Calculated properties

compound  symmetry  system  measured  theory  remark  result
SnCuPd2  I4/mmm  -4.5% biaxial strain in (010), no Poisson relaxation  -  DFT (r2SCAN)  without LO-TO splitting  highest phonon wavenumber at q = 0 (without LO–TO splitting) 241 cm⁻¹
L21 AlCo2Nb  -  shear strain of +1.5% between the [001] and [110] directions  -  DFT (PBEsol)  without LO-TO splitting  highest phonon wavenumber at q = 0 (without LO–TO splitting) 330 cm⁻¹
ordered Ga0.75Al0.25As0.5Sb0.5  R3m  uniaxial strain ∥ [1-100]: -2%  -  GAM  -  V/N 27.7 Å3/atom
Hf2MnRu  Fm-3m  on the lattice of Ta2MnRu  -  DFT (r2SCAN)  -  mean nearest-neighbour (NN) spacing 2.688 angstrom; ⟨d⟩ from the Hf site to its 8 NNs 2.688 angstrom
VNbO5  Pnma  -  -  HISS  -  V/N 16.1 Å3/atom
MoNbCN  P-6m2  -  -  AM05  -  N(E) within ~0.2 eV of EF 0.322 states/eV per atom
Fe7MnN2  I4/mmm  -  -  DFT (PBEsol)  doubtful  calculated band-gap energy 0.00 eV
Hf3C2O  P-3m1  -  -  hybrid DFT (HSE06)  without LO-TO splitting  highest phonon wavenumber at q = 0 (without LO–TO splitting) 645 cm⁻¹
ordered Ba0.25Sr0.75S0.25Se0.75  Pmmm  -  -  PET-MAD-S 1.6 (machine-learned potential)  -  V/N 31.4 Å3/atom
In4PBi3  P-43m  -  -  optB88-vdW  -  lowest optical phonon frequency at Γ (imaginary shown as negative) 15.76 cm⁻¹
Cu2Au3  Immm  -  -  SevenNet-0 (machine-learned potential)  doubtful: it relaxed to a cell whose proportions differ from the given one's by over 8%  bulk modulus K 133 GPa
TiSrN2  P4/nmm  -  band gap 1.63 eV (polycrystal, optical absorption edge)  ωB97X  -  calculated direct band gap 6.553 eV
MgCdSTe  P3m1  -  -  DFT (PBEsol)  -  lowest optical phonon frequency at Γ (imaginary shown as negative) 37.79 cm⁻¹
NbRu7  Fmm2  -  -  DFT (r2SCAN)  -  electron-phonon mass enhancement parameter λ 0.652; electronic mean free path ℓ at room temperature 4.845 nm
Zn2MnBa2As2O2  I4/mmm  +1% biaxial strain in (001), no Poisson relaxation  -  DFT (r2SCAN)  -  mean nearest-neighbour (NN) spacing 2.475 angstrom; minimum distance from Mn to its nearest neighbors 2.132 angstrom; longest Mn bond length in the first coordination shell 2.132 angstrom
Sr2MgSb2  Cmc21  -  -  r2SCAN+rVV10  doubtful: it includes the strain energy of another functional's geometry  E_form -1.11 eV per atom
Ga2InBAs4  R3m  biaxial ε∥ = -1.6%, (0001) plane  -  DFT (r2SCAN)  without LO-TO splitting  highest phonon wavenumber at q = 0 (without LO–TO splitting) 629 cm⁻¹
InAlSSe2  Cc  -  -  DFT (r2SCAN)  -  εs 9.5
BeZn2SeTeS  Cm  -  -  hybrid DFT (HSE06)  -  average distance from Te to its 4 nearest neighbors 2.561 angstrom; average distance from S to its 4 nearest neighbors 2.320 angstrom
Cd4LaY  F-43m  -  -  DFT (PBEsol)  -  E_form -0.33 eV per atom
Zn2Si  P-3m1  -  -  DFT (PBEsol)  without LO-TO splitting  highest phonon wavenumber at q = 0 (without LO–TO splitting) 211 cm⁻¹
SrMgLa2  Pmm2  -  -  DFT-LDA  -  V/N 33.0 Å3/atom
PtPdH6  R-3  -  -  hybrid DFT (HSE06)  without LO-TO splitting  highest phonon wavenumber at q = 0 (without LO–TO splitting) 2109 cm⁻¹
AgBi3O6  P2/m  -  -  DFT (r2SCAN)  doubtful  direction-averaged hole mass mh (harmonic mean) 2.787 mₑ
Li2Au2YCa  Cm  -  -  OFR2  -  V/N 20.6 Å3/atom
GeO2  Fm-3m  -  -  PBEsol+D3(BJ)  doubtful: it includes the strain energy of another functional's geometry  energy relative to the Pa-3 phase 398.0 meV atom⁻¹
Zn2CuMg  Cmmm  -  -  r2SCAN+D4  -  N(E) within ~0.2 eV of EF 0.292 states/eV per atom; Fermi velocity averaged over the Fermi surface 11.39 10⁵ m/s
Rb2AuCuSe2  C2/m  -2% uniaxial strain along [001]  -  DFT (r2SCAN)  -  E_strained − E_unstrained 1.876 meV atom⁻¹; applied uniaxial stress (σ > 0 for tension) -0.905 GPa
Mo3S4SeTe  Cm  -  -  MGGAC  doubtful  effective mass of electrons 0.84 mₑ
fluorite-type Sn2Pt  -  biaxial ε∥ = -1%, (111) plane  -  hybrid DFT (HSE06)  -  lowest optical phonon frequency at Γ (imaginary shown as negative) 126.5 cm⁻¹
ZrZn2Si  P4/mmm  on the lattice of TiZn2Si  -  DFT (PBEsol)  -  calculated band-gap energy 0.00 eV
AuNi4Lu  F-43m  -  -  PET-OMat-S (machine-learned potential)  without LO-TO splitting  highest phonon wavenumber at q = 0 (without LO–TO splitting) 320 cm⁻¹